Simulation summary

monoclinic BeZnTe2 (Pm, #6), Pm chemical order, 50% hetero-pairs by r²SCAN -> volume per atom 25.5 Å3/atom
cubic MoCoSi (F-43m, #216) by HSE06 -> volume per atom 13.8 Å3/atom
triclinic C4N5S3 (P-1, #2) by r2SCAN+D3(BJ) -> volume per atom 13.5 Å3/atom [experiment: volume = 13.91 Å³/atom (293 K, diffraction)]
tetragonal Ba7Sb3N2 (I4/mmm, #139), under an applied pressure of 4.5 GPa by SG4 -> volume per atom 30.7 Å3/atom
orthorhombic copper metasilicate (Pmma, #51), (001) plane strained biaxially by -2.4% by r2SCAN+D3(BJ) (remark: not the ground state) -> volume per atom 11.0 Å3/atom [experiment: unstrained CuSiO3 (R-3): volume = 15.50 Å³/atom (diffraction)]
AlBiS (Cmc21) by GGA-PBEsol -> volume per atom 26.8 Å3/atom
monoclinic Zn3HgSe4 (Cm, #8) by PET-OMat-S (machine-learned potential) -> volume per atom 25.3 Å3/atom
Ta7Co6 μ phase, (0001) plane strained biaxially by -1% by EAM (force field) -> volume per atom 14.4 Å3/atom